Computed values

Task: estimate the HSE12s result for the (11-20) surface plane of Al2AuAgO4 (space group P-6m2) (4.3 Å thin film).
Answer: calculated lowest direct bandgap 1.833 eV

Task: estimate the HISS+SOC result for BiAgSF2 (space group Cmcm).
Answer: calculated lowest direct bandgap 3.853 eV and hole effective mass (harmonic mean over directions) 1.516 mₑ

Task: estimate the HSE06 result for the (010) surface plane of CdK2O2 (space group Pbcn) (9.2 Å thin film).
Answer: calculated lowest direct bandgap 2.122 eV

Q: What does r²SCAN give for Al2S3 (space group C2/m)?
A: The calculated lowest direct bandgap is 2.162 eV.
Measurements on Al2S3 (P61) find a band gap of 4.1 eV.

Q: What does HISS give for the (100) surface of K2PtAs2 (space group Cmcm) (12.6 Å film)?
A: The calculated lowest direct bandgap is 0.792 eV.

Task: estimate the r2SCAN+D3(BJ) result for SrH2S2 (space group P-3m1).
Answer: calculated lowest direct bandgap 4.286 eV

Task: estimate the rSCAN result for the (010) surface plane of ZnBeTe2 (space group Pna21) (16.5 Å thin film).
Answer: calculated lowest direct bandgap 2.647 eV

Task: estimate the WC result for the (010) surface of Ba2GaSnAs (space group P21/m) (4.6 Å film).
Answer: calculated lowest direct bandgap 1.081 eV

Q: What does sX-LDA give for the (110) surface plane of HgSe (space group Pmn21) (7.8 Å thin film)?
A: The calculated lowest direct bandgap is 1.374 eV.
In the lab, bulk HgSe (F-43m) shows a band gap of 0.0 eV (zero-gap material).

Task: estimate the HSE12s result for the (110) surface plane of AgMgP (space group F-43m) (6.4 Å thin film).
Answer: calculated lowest direct bandgap 0.607 eV

Task: estimate the HSE12s result for TlCsF2 (space group C2/m).
Answer: calculated lowest direct bandgap 4.918 eV

Task: estimate the HSEsol result for the (11-20) surface plane of Sc2Te3 (space group R-3) (10.6 Å thin film).
Answer: calculated lowest direct bandgap 1.253 eV

Task: estimate the PBEsol+D3 result for the (11-20) surface of Mg2Cd3Te5 (space group R3m) (6.9 Å film).
Answer: calculated lowest direct bandgap 1.970 eV
As measured, Cd0.6Mg0.4Te (alloy, F-43m) has a band gap of 2.35 eV (film, 5 K).

Q: What does LDA give for a sheet of TiGeTe4 (space group Cmc21) (1 layer)?
A: The calculated lowest direct bandgap is 0.410 eV.

Q: What does EV93 give for the (11-20) surface plane of InCdPSe (space group R3m) (8.4 Å thin film)?
A: The calculated lowest direct bandgap is 1.663 eV.

Q: What does r2SCAN+D3(BJ) give for UB2O6 (space group C2/c)?
A: The calculated lowest direct bandgap is 2.785 eV.